DFT results

With PBE+U, we obtain for CrFeNb2O8 (space group Imm2) a net magnetic moment of 0.17 μB per atom.

With DFT (LDA), we obtain for ScB5N6 (space group R32) a calculated smallest direct gap of 2.245 eV.

With rev-vdW-DF2, we obtain for Ge2BiSbSe5 (space group R3m) a formation energy of -0.26 eV per atom.

Calculations on SnAg2Pd (space group Fm-3m) with DFT-PBEsol yield a volume of 17.3 Å³ per atom.

Calculations on NiTa3Si4 (space group Pm) with PET-OMat-S (machine-learned potential) (remark: without LO-TO splitting) yield a highest zone-center phonon frequency of 455 cm⁻¹.

Calculations on SnTiS4 (space group P3m1) with DFT-r2SCAN (remark: doubtful) yield a hole mass (harmonic mean over directions) of 0.283 m_e.

Calculations on L21 GaMnNi2 with DFT-PBEsol yield a density of states within about 0.2 eV of the Fermi level of 0.672 states/eV per atom, a mean Fermi velocity of 4.247 10⁵ m/s, a spin polarisation near the Fermi level of -31.13 % and a largest spin moment on one atom of 3.280 μB. When it is measured, the ordered moment is 3.84 μB (L2_1 austenite, for Mn, neutron diffraction).

Calculations on γ-CuBr (space group F-43m) (-0.8% uniaxial strain along [110]) with DFT-PBEsol yield a calculated band gap of 0.44 eV. Experiment gives unstrained CuBr (F-43m) a band gap of 3.08 eV (direct).

Calculations on ordered Cs0.5K0.5I (space group P-3m1) with DFT-PBE yield a density of 3.323 g/cm³, a mean distance to the nearest neighbour of 3.707 Å, a lattice constant a of 5.184 Å, a lattice constant c of 9.142 Å and a mean distance from the K site to its 6 nearest neighbours of 3.645 Å.

With MACE-MPA-0 (machine-learned potential), we obtain for VCoRuSi6 (space group I4mm) a bulk modulus of 149 GPa.

Calculations on In5Sb4Bi (space group Cm) with DFT-PBEsol yield a calculated band gap of 0.00 eV.

Calculations on Zr4SiC (space group Imma) (-0.8% biaxial strain in the (001) plane) with DFT-PBEsol yield a longest distance from Si to its first shell of neighbours of 2.583 Å and a strain normal to the (001) plane of 1.046 %.

With rev-vdW-DF2, we obtain for BN (space group P-6m2) (+1.5% uniaxial strain along [11-20]) a calculated band gap of 4.24 eV. Measurements on unstrained BN (P-6m2) find an optical gap of 6.04 eV (deep-UV cryogenic micro-photoluminescence of the exciton).

Calculations on TiSnMn2O6 (space group R3) with LAK yield a net magnetic moment of 0.00 μB per atom.

Calculations on ZnTe (space group F-43m) (+3% biaxial strain in the (001) plane, other dimensions held) with MACE-MPA-0 (machine-learned potential) (remark: without LO-TO splitting) yield a highest zone-center phonon frequency of 147 cm⁻¹. In the lab, unstrained ZnTe (zinc blende, F-43m) shows a highest zone-centre phonon of 177 cm⁻¹ (single crystal, 300 K, off-resonance Raman).

Calculations on AlZnScC2 (space group P-4m2) with DFT-PBEsol yield a volume of 13.2 Å³ per atom.

Calculations on TiGe (space group F-43m) with DFT-PBE yield a volume of 25.1 Å³ per atom.

With GFN1-xTB (tight binding), we obtain for SnSi4Ge5 (space group I-4m2) a shear modulus (Hill average) of 33.88 GPa, a Young's modulus (Hill average) of 88.18 GPa, an elastic constant C11 of 126.7 GPa, an elastic constant C12 of 39.02 GPa and an elastic constant C13 of 57.08 GPa.

With HSE06@PBE, we obtain for NiAs-type BaO (space group P6_3/mmc) (-1.6% uniaxial strain along [1-100]) a calculated band gap of 3.95 eV. When unstrained BaO (Fm-3m) is measured, the band gap is 3.9 eV.

Calculations on SrInBi (space group P63/mmc) with PET-OMAD-S (machine-learned potential) yield a volume of 31.9 Å³ per atom.

Calculations on ordered SnS1.75Se0.25 (space group R3m) with PET-MAD-S 1.6 (machine-learned potential) yield an elastic constant C44 of 25.17 GPa.

With r2SCAN+SOC, we obtain for Sr3NBi (space group Pm-3m) a volume of 28.5 Å³ per atom.

Calculations on TiPbN2 (space group R-3m) (at 8 GPa) with PET-OMat-S (machine-learned potential) yield a volume of 12.7 Å³ per atom.

With PBE+U, we obtain for NbO2 (space group P4_2/mnm) (on the lattice of VO2) a density of states within about 0.2 eV of the Fermi level of 0.499 states/eV per atom.

With MACE-MPA-0 (machine-learned potential), we obtain for CaBa3As2O (space group P4/mmm) a formation energy of -1.32 eV per atom.

With DFT-PBEsol, we obtain for SnHfS4 (space group Pc) a calculated band gap of 0.34 eV.

Calculations on CoAg3 (space group Imm2) with MACE-MPA-0 (machine-learned potential) yield a shear modulus (Hill average) of 35.66 GPa, a Young's modulus (Hill average) of 95.67 GPa, a Poisson's ratio (Hill average) of 0.342, a longitudinal speed of sound in a polycrystal of 3.914 km/s, a transverse speed of sound in a polycrystal of 1.920 km/s and an elastic Debye temperature of 252.6 K.

With DFT-r2SCAN, we obtain for MoNb2N3 (space group P-3m1) a density of 8.503 g/cm³, a mean distance to the nearest neighbour of 2.184 Å, a lattice constant a of 3.113 Å, a lattice constant c of 7.537 Å and a mean distance from the Nb site to its 6 nearest neighbours of 2.190 Å.

Calculations on AlCr3B6O15 (space group R3) with PBE+U yield a formation energy of -2.75 eV per atom.

Calculations on Al2ZnSe4 (space group Fmm2) with DFT-PBE yield an energy relative to the I-4 order of 8.987 meV/atom.

With rVV10, we obtain for Sr2HfZrO6 (space group Amm2) a formation energy of -3.50 eV per atom.

Calculations on MnFe2Ni3 (space group P2/m) (-1.5% biaxial strain in the (001) plane) with AM05 yield a net magnetic moment of 1.34 μB per atom.